Simulation summary

crystal, symmetry, system, experimental value, method, remark, result
CaMg4Ir, Cmcm, (061) slab, -, DFT-r2SCAN, -, surface energy per unit area 0.79 J m-2
Gd3YO6, R-3, -, -, DFT-HSE06, without scattering by spins, "a-axis lattice thermal conductivity at 300 K (BTE, HSE06) 9.87 W m-1 K-1; κph,b (300 K, HSE06 BTE) 9.87 W m-1 K-1; lattice thermal cond. κ_latt ∥ c (T = 300 K, HSE06, Boltzmann eq.) 9.00 W m-1 K-1; average isotopically pure lattice thermal conductivity at 300 K (BTE, HSE06) 9.63 W m-1 K-1; highest principal lattice thermal conductivity at 300 K from the Peierls–Boltzmann equation with the HSE06 hybrid functional 9.87 W m-1 K-1"
chalcopyrite lithium gallium ditelluride, -, -, band gap 2.41 eV, HSE06+D3, -, computed smallest direct gap 2.83 eV; calculated density 4.94 g/cm3; energy relative to the most stable decomposition products -11 meV per atom
RbIn2As2, C2/m, (20-1) slab, -, r2SCAN+rVV10, -, work function φ 4.39 eV
LiMgGe, C2/c, non-spin-polarized, -, DFT-r2SCAN, -, calculated density 3.31 g/cm3; cohesive energy (E_coh) 2.73 eV/atom; density of states at the Fermi energy 0.142 per eV per atom
NdScSi, I4/mmm, -, -, DFT-r2SCAN, 4f levels left out, computed bandgap 0.00 eV
RePd, P4/mmm, (110) surface, -, DFT-r2SCAN, -, surface energy per unit area 2.37 J m-2
dipotassium hexafluoromanganate (K2MnF6), P6_3mc, -, -, "HSE06 with independent particles, at long wavelengths", -, zero-frequency IPA birefringence from the HSE06 band structure 0.002; HSE06 independent-particle refractive index in the long-wavelength limit 1.50
Mg4Ga2N, I4_1/amd, -, -, DFT-r2SCAN, -, shear modulus G 62 GPa; E 146 GPa
CaNiPd3O8, R-3m, gap: own, -, "r2SCAN, with independent particles", -, thickness for OD 3 at 193 nm 79 nm; refractive index n of the film at 193 nm 1.03; optical constant k of the film at 193 nm 1.42
Ca3Ga2Ge3O12, Ia-3d, -, -, TASK, -, "excess of the minimum direct energy gap over Eg (DFT, TASK functional) 0.00 eV"
TmMn2, P6_3/mmc, -, -, DFT-r2SCAN, -, mean atomic volume 19.2 Å3/atom
Ta2Al4C5, R-3m, -, -, DFT-PBEsol, -, electron-phonon-coupling-weighted log-average phonon energy 20.6 meV; defect-free London length λL 89 nm; clean-limit coherence length 124 nm; superconducting gap anisotropy on the Fermi surface 26 %; λ × mean-squared phonon energy 815 meV²
CaMn2Al10, Fmmm, -, -, DFT-r2SCAN, -, shear modulus G 53 GPa; E 131 GPa
TaW3, Fm-3m, (211) surface, -, DFT-r2SCAN, -, work function φ 4.18 eV
NdTh2As3, Immm, -, -, r2SCAN+rVV10, 4f moments left out, magnetic moment 0.00 μB/atom